HSE06 predicts that Ca$_9$Sb$_2$As$_4$O$_2$ (I4/m, No. 87) has a computed direct band gap of 1.92 eV.
r²SCAN predicts that tetragonal NdMn2Si2 (I4/mmm, tetragonal) has a lattice mismatch strain on Fe(001) (best symmetry-preserving match) of 1.7 %, a minimum matching area on Fe(001) within 2% lattice mismatch of 16 Å², an epitaxial strain on Fe(001) (best simple symmetry-preserving lattice match) of 1.7 % and a misfit strain for the best simple lattice match to Fe(001) of 1.7 %.
the learned potential PET-MAD, at its own relaxed structure and not DFT's predicts that Sc2BBr (P63/mmc) has a MLIP-relaxed volume of 18.80 Å3/atom, an E$_f$ (MLIP energies, MLIP-relaxed geometries) of -1.005 eV atom⁻¹ and a MLIP energy above competing phases (MLIP-relaxed structures) of 59 meV per atom.
PBE linear response gives AlCo$_3$ (Fm-3m, No. 225) (transition: Curie) a Curie-Weiss temperature from linear response of 1292 K, a magnon bandwidth from linear-response theory of 968 meV and a linear-response spin-wave stiffness constant of 606 meV Å².
r²SCAN gives Co$_2$LaAs$_2$ (I4/mmm, No. 139) a lattice mismatch strain on Fe(001) (best symmetry-preserving match) of 0.3 %, a minimum matching area on Fe(001) within 2% lattice mismatch of 16 Å² and a misfit strain for the best simple lattice match to Fe(001) of 0.3 %.
PBEsol predicts that B1 LiF has a PBEsol-calculated adhesion work with the lithium (001) surface of 0.07 J/m^2.
r²SCAN predicts that wurtzite LiCl has a volumetric mass density of 1.72 g cm⁻³, an E$_{hull}$ (compound itself excluded from the hull) of -2016 meV per atom and a cohesive energy of 3.51 eV atom⁻¹. Experimentally, LiCl (Fm-3m) has a density of 2.068 g/cm³ (single crystal, 295 K). Experimentally, LiCl (NaCl structure, Fm-3m) has a cohesive energy of 3.42 eV per atom.
r²SCAN gives SnNiMn$_7$ (P3m1, No. 156) a volumetric mass density of 6.91 g cm⁻³, an E$_{hull}$ (compound itself excluded from the hull) of 35 meV per atom, a cohesive energy of 3.45 eV atom⁻¹ and a density of states at the Fermi level of 0.51 per eV per atom.
r2SCAN+U gives KMnCl3 (Pm-3m) a volumetric mass density of 2.62 g cm⁻³ and an E$_{hull}$ (compound itself excluded from the hull) of 22 meV per atom. Experiment gives KMnCl3 (tetragonal perovskite) a density of 2.67 g/cm³ (flotation in toluene).
r²SCAN gives Mn3Co13Be2Si2 (P4/mmm) a lattice mismatch strain on Si(001) (best symmetry-preserving match) of 2.3 %, an epitaxial strain on Si(001) (best simple symmetry-preserving lattice match) of 2.3 % and a misfit strain for the best simple lattice match to Si(001) of 2.3 %.
r²SCAN gives CoBaO$_2$ (I-42d, No. 122) an atomic volume of 15.3 Å3/atom. As measured, CoBaO2 (P3121) has a volume of 16.62 Å³/atom (diffraction).
r²SCAN gives MnP (Fm-3m, No. 225) (remark: the magnetic order is undecided) a maximum local moment m$_{max}$ of 3.78 μ_B, a J$_s$ of 1.44 T, a Fermi-level spin polarization magnitude of 49 % and an energy gain of the FM state over the most stable alternative spin configuration of 3.4 meV per magnetic atom. When MnP (Pnma) is measured, the ordered moment is 1.3 μB (for Mn) and the saturation moment per atom is 0.6 μB.
r²SCAN predicts that GaMn$_2$NaO$_4$ (I-4, No. 82) has a formation energy per atom of -1.94 eV atom⁻¹.
r2SCAN+rVV10 gives LiCa4Sb3O (I4/mcm) a magnetization M of 0.00 μB per atom.
r²SCAN gives Co$_2$La$_2$Br (P-6m2, No. 187) (remark: the magnetic order is undecided) a maximum local moment m$_{max}$ of 1.71 μ_B, a J$_s$ of 0.24 T, a Fermi-level spin polarization magnitude of 41 % and an energy gain of the FM state over the most stable alternative spin configuration of 3 meV per magnetic atom.
r²SCAN gives MnLaSiF (P4/mmm, No. 123) a volumetric mass density of 5.52 g cm⁻³, an E$_{hull}$ (compound itself excluded from the hull) of 23 meV per atom, a cohesive energy of 5.07 eV atom⁻¹ and a density of states at the Fermi level of 0.41 per eV per atom.
r²SCAN gives Ni$_7$O$_8$ (Fm-3m, No. 225) an atomic volume of 9.4 Å3/atom.
r²SCAN gives HfOs (Pm-3m) a formation energy per atom of -0.77 eV atom⁻¹. Experimentally, it has a formation enthalpy of -93.4 kJ/mol, or -0.484 eV/atom.
PBE force theorem predicts that Mn5Ir2PtTe2 (P4/nmm) (transition: Néel) has a Curie–Weiss temperature from the magnetic force theorem of -1382 K, a magnon bandwidth from the magnetic force theorem of 198 meV and a speed of spin waves within the force-theorem approach of 34.5 km/s.
HSE06 gives BaZnC$_2$O$_6$ (R-3c, No. 167) a computed direct band gap of 5.93 eV.
r2SCAN+U gives CoFeO3 (R3c) a computed direct band gap of 2.15 eV.
r²SCAN gives B2 MnV an atomic volume of 13.2 Å3/atom. Experimentally, it has a volume of 12.19 Å³/atom (diffraction).
r²SCAN gives Co$_2$NiMg$_2$Se$_5$ (P-4m2, No. 115) an atomic volume of 22.9 Å3/atom.
HSE06 predicts that BiCaK (P4/nmm, No. 129) has a computed direct band gap of 1.57 eV.
r²SCAN gives Mo$_2$BeO$_4$ (Fd-3m, No. 227) a computed bandgap of 0.00 eV.
r²SCAN gives MnAs (P6$_3$/mmc, No. 194) a magnetization M of 1.98 μB per atom. Measurements on MnAs (NiAs type, P63/mmc) find a saturation moment per atom of 1.7 μB.
r²SCAN gives tetragonal CoLa$_2$O$_4$ (I4/mmm, No. 139) a formation energy per atom of -2.94 eV atom⁻¹.
r²SCAN gives CoFeB (P4/mbm, No. 127) an in-plane strain for the best simple symmetry-conserving match to (001)-oriented MgAl$_2$O$_4$ of 13 %.
r²SCAN predicts that MnNiAl (P4/mmm) has a maximum local moment m$_{max}$ of 3.76 μ_B, a J$_s$ of 0.00 T, a Fermi-level spin polarization magnitude of 0.0 % and an energy gain of the FM state over the most stable alternative spin configuration of -4.9 meV per magnetic atom.
r²SCAN predicts that CoKO$_2$ (I-42d, No. 122) has a lattice mismatch strain on Fe(001) (best symmetry-preserving match) of 0.7 %, a minimum matching area on Fe(001) within 2% lattice mismatch of 33 Å², an epitaxial strain on Fe(001) (best simple symmetry-preserving lattice match) of 0.7 % and a misfit strain for the best simple lattice match to Fe(001) of 0.7 %.
HSE06 predicts that MgBaGeO$_4$ (I-4, No. 82) has a computed bandgap of 5.64 eV.
r2SCAN+U gives 2H-FeCuO$_2$ (P6$_3$/mmc, No. 194) a computed bandgap of 0.93 eV. As measured, FeCuO2 (delafossite, R-3m) has a band gap of 1.5 eV.